Task: estimate the r²SCAN result for monoclinic RbIO3 (#9).
Answer: average volume per atom 19.9 A^3/atom
Measurements on RbIO3 (Pm-3m) find a volume of 18.47 Å³/atom (diffraction).

Q: What does r²SCAN give for monoclinic Sr8H8I5Br3 (#6)?
A: The average volume per atom is 25.3 A^3/atom.

Q: What does r²SCAN give for tetragonal Th2SnO2 (#139)?
A: The average volume per atom is 20.8 A^3/atom.

Q: What does r²SCAN give for tetragonal Na2LiTaS4 (#121)?
A: The average volume per atom is 21.5 A^3/atom.

Q: What does r²SCAN give for cubic KNaSn4 (#216)?
A: The average volume per atom is 30.1 A^3/atom.

Task: estimate the r2SCAN+rVV10 result for BaZr2Se4 (P21/m).
Answer: average volume per atom 28.0 A^3/atom

Task: estimate the r2SCAN+D4 result for AgBiSeBr2 (Cmcm).
Answer: average volume per atom 27.3 A^3/atom

Task: estimate the r2SCAN+rVV10 result for triclinic IrReAs2Te2 (#2).
Answer: average volume per atom 20.2 A^3/atom